r²SCAN+SOC gives Bi₂ClIO₂ (No. 99) a r2SCAN gap with the coupling of 1.47 eV. Experimentally, Bi2ClIO2 (alloy, P4/nmm) has a band gap of 1.86 eV (optical absorption edge).
r²SCAN+SOC predicts that Cs₃SbS₄·H₂O (No. 14) has a r2SCAN gap with the coupling of 2.74 eV.
r²SCAN+SOC predicts that BiIBr4 (C2/c) has a r2SCAN gap with the coupling of 1.47 eV.
r²SCAN+SOC gives AuNa₂Rb₃Sb₂ (No. 166) a r2SCAN gap with the coupling of 1.11 eV.
r²SCAN+SOC predicts that AgPd2S3 (P-3m1) has a r2SCAN gap with the coupling of 0.16 eV.
r²SCAN+SOC predicts that C₂₂H₂₆N₄O₂S₂ (No. 2) has a r2SCAN gap with the coupling of 2.79 eV.
r²SCAN+SOC predicts that C₄H₁₀Hg₂O₆P₂ (No. 14) has a r2SCAN gap with the coupling of 3.72 eV.
r²SCAN+SOC gives Rb2NaTlP2 (Ibam) a r2SCAN gap with the coupling of 1.02 eV.